## beta-pentalithium aluminate
r²SCAN results
calculated E_gap: 5.85 eV

## TiPdSi2 (space group Pmc21), (010) surface, 14.3 Å film
AM05 results
calculated E_gap: 0.00 eV

## monoclinic TaTiAl8 intermetallic (space group #10), (110) surface plane, 10.2 Å thin film
GGA-PBE results
calculated E_gap: 0.00 eV

## monoclinic W2S3Se (space group #6)
LDA (VWN) results
calculated E_gap: 0.93 eV

## AgCoAl (space group I4mm), (100) surface, 7.2 Å film
GGA-PBE results
calculated E_gap: 0.00 eV

## rhombohedral bismuth indate (space group #155)
HSE06@PBE results
calculated E_gap: 2.81 eV

## trigonal BiYO3 (bismuth yttrium oxide) (space group #156)
HSE06@PBE results
calculated E_gap: 3.54 eV
measured: BiYO3 (defective fluorite-type cubic, Fm-3m): smallest direct gap = 3.6 eV (film, spectroscopic ellipsometry and optical transmission)

## thenardite (sodium sulfate), (001) surface plane, 15.6 Å thin film
DFT-LDA results
calculated E_gap: 4.44 eV

## beta-NaFeO2-type magnesium silicon nitride, (010) surface plane, 13.0 Å thin film
HSE06@PBE results
calculated E_gap: 4.22 eV
measured: bulk MgSiN2 (Pna21): band gap = 5.6 eV (X-ray emission and absorption)

## CrB-type ZrNi, (001) surface plane, 4.0 Å thin film
r²SCAN results
calculated E_gap: 0.00 eV
measured: bulk ZrNi (CrB type, Cmcm): band gap = 0 eV (a metal, no gap)

## m-zirconia, (100) surface plane, 15.2 Å thin film
PBE0@PBE results
calculated E_gap: 6.08 eV
measured: bulk ZrO2 (P21/c): band gap = 5.5 eV

## monoclinic InGa5N6 (indium gallium nitride) (space group #8)
HSE06@PBE results
calculated E_gap: 2.21 eV